First-principles data

LDA run on HgPBr (Cm) finished: density of states N(E) averaged over approximately EF ± 0.2 eV = 0.151 states/eV per atom, mean Fermi velocity ⟨vF⟩ = 4.201 10⁵ m/s
MACE-MPA-0 (machine-learned potential) run on TiAl₃O₆ (R3) finished: average volume per atom = 9.2 Å³/atom
PBE run on gamma titanium monoaluminide finished: density of states N(E) averaged over approximately EF ± 0.2 eV = 0.901 states/eV per atom, mean Fermi velocity ⟨vF⟩ = 3.725 10⁵ m/s, orientationally averaged unscreened plasma frequency = 4.790 eV, intraband plasma energy for polarisation parallel to the basal plane = 4.958 eV, Drude plasma energy ħω_p along the c axis = 4.437 eV, mean ρ0 × λ over crystal directions = 8.973 10⁻¹⁶ Ω m²
LDA (VWN) run on chromium sulfur bromide (Pmmn) (remark: doubtful: the gap is so narrow that the bands may be crossed or inverted) finished: calculated energy gap = 0.07 eV [experiment: optical gap 1.37 eV (20 K, exciton resonance from polarised reflectance)]
SevenNet-0 (machine-learned potential) run on sulphur (P3₂21) (remark: doubtful: it relaxed to a cell whose proportions differ from the given one's by over 8%) finished: elastic constant C44 = 0.38 GPa, Voigt-Reuss-Hill Poisson ratio ν_VRH = 0.316 [experiment: S (amorphous, glassy): Poisson's ratio 0.379 (273 K)]
r2SCAN run on LiYCr₃O₈ (P3m1) finished: magnetic moment per atom = 0.46 μ_B/atom
rev-vdW-DF2 run on Cs₂BaSnBr₂Cl₄ (I4/mmm) (remark: without LO-TO splitting) finished: top zone-centre optical mode = 246 cm-1
r2SCAN run on Zr₂WMo₃N₆ (P3m1), biaxial ε∥ = -2%, (112̄0) plane finished: relative change in the (112̄0) interplanar spacing = 1.632 %
LAK run on GaAl3N4 (P3m1), -0.8% uniaxial strain along [0001] finished: energy relative to the unstrained structure = 0.976 meV atom⁻¹, uniaxial stress σ (positive in tension) = -3.044 GPa
PBE0@PBE run on W₂S₃Se, two-dimensional crystal finished: calculated direct band gap = 3.010 eV
MACE-MPA-0 (machine-learned potential) run on Pb₃ZrTi₂O₉ (Pmm2) (remark: doubtful: it relaxed to a cell whose proportions differ from the given one's by over 8%) finished: average volume per atom = 14.8 Å³/atom
r2SCAN run on filled skutterudite EuOs₄Sb₁₂, under uniaxial strain of +3% in the [111] direction finished: max. atomic spin moment ms = 6.874 μB
PBEsol run on ScAlIn2N4 (P2/m), -1% biaxial strain in the (001) plane finished: average volume per atom = 11.0 Å³/atom
r2SCAN run on CaZn₂Cu₃ (Cmmm), +3% strain along the [100] axis, no transverse cell relaxation finished: ⟨dNN⟩ = 2.598 Å, shortest Ca–neighbor distance in the first coordination shell = 2.988 Å, first-shell Ca bond distance (max.) = 3.378 Å
rev-vdW-DF2 run on CaSrTi₂O₆ (Pmm2) finished: calculated direct band gap = 2.352 eV
r2SCAN run on YGa2AlN4 (Pm), +1.6% biaxial strain in the (001) plane finished: calculated direct band gap = 2.285 eV
PBEsol run on scandium orthotantalate (C2/c) (remark: doubtful: it includes the strain energy of another functional's geometry) finished: energy relative to the P4̄m2 phase = -74.25 meV atom⁻¹
LDA run on defect chalcopyrite mercury selenogallate (I4̄), biaxial ε∥ = -1%, (001) plane finished: calculated direct band gap = 0.828 eV [experiment: unstrained HgGa2Se4 (thiogallate, I-4): smallest direct gap 1.95 eV (300 K, optical)]
PBE+D3(BJ) run on W₄S₃Se₅ (Pm), [010], [001] shear strain component = +3.6% finished: orientationally averaged effective hole mass (harmonic average) = 0.746 m_e, energy relative to the unstrained structure = 1.715 meV atom⁻¹, tangential stress = 0.776 GPa
MACE-MPA-0+D3(BJ) (machine-learned potential) run on MgZnO₂ (P3m1), ordered P3m1 structure with 12% unlike-atom pairs finished: E − E(P3m1 order, 25% unlike pairs) = 0.052 meV atom⁻¹
mBJ run on gamma-HAlO₂ (Cmc2₁), biaxial ε∥ = -0.8%, (010) plane finished: calculated direct band gap = 7.758 eV
GFN1-xTB (tight binding) run on h-boron nitride (P6₃/mmc), +2.4% strain along the [112̄0] axis, no transverse cell relaxation finished: energy relative to the unstrained structure = 13.29 meV atom⁻¹, uniaxial stress σ (positive in tension) = 18.85 GPa
LDA run on spinel CdFe2O4 (Fd-3m) (remark: not the ground state) finished: density of states N(E) averaged over approximately EF ± 0.4 eV = 0.503 states/eV per atom, spin polarization around the Fermi energy = -1.69 %, max. atomic spin moment ms = 4.109 μB
PBE run on HfPtSi (F4̄3m), biaxial ε∥ = +1%, (110) plane finished: εs = 19.7
PBE run on Ti₂MnFe (P4/mmm) finished: density of states N(E) averaged over approximately EF ± 0.2 eV = 0.623 states/eV per atom, mean Fermi velocity ⟨vF⟩ = 3.903 10⁵ m/s, spin polarization around the Fermi energy = -45.37 %, max. atomic spin moment ms = 0.745 μB
SevenNet-l3i5 (machine-learned potential) run on Co₄GeSi₃ (P2₁) (remark: without LO-TO splitting) finished: top zone-centre optical mode = 424 cm-1
GFN1-xTB (tight binding) run on SiC (R-3m), -1.6% uniaxial strain along [11-20] finished: energy relative to the unstrained structure = 3.130 meV atom⁻¹, uniaxial stress σ (positive in tension) = -5.388 GPa
GFN1-xTB (tight binding) run on SnSi4Ge5 (Cm), +2.4% uniaxial strain along [001], other dimensions held finished: orientationally averaged effective hole mass (harmonic average) = 0.153 m_e, energy relative to the unstrained structure = 5.531 meV atom⁻¹, uniaxial stress σ (positive in tension) = 3.020 GPa
PW91 run on Fe2Co3Au3 (Pmmm), at 4 GPa finished: magnetic moment per atom = 1.38 μ_B/atom
PET-OMAD-S (machine-learned potential) run on TaZr₂TiSi₈ (Amm2) finished: heat of formation = -0.65 eV atom⁻¹
MACE-MPA-0 (machine-learned potential) run on rutile stannic oxide (P4₂/mnm), biaxial ε∥ = -2%, (001) plane finished: average volume per atom = 12.2 Å³/atom [experiment: unstrained SnO2 (P42/mnm): volume 11.92 Å³/atom (diffraction)]
PBEsol run on LaB6 (Pm-3m), -3% biaxial strain in the (111) plane, other dimensions held finished: density of states N(E) averaged over approximately EF ± 0.2 eV = 0.124 states/eV per atom, energy relative to the unstrained structure = 26.14 meV atom⁻¹, average of the two in-plane principal stresses (tension taken as positive) = -14.53 GPa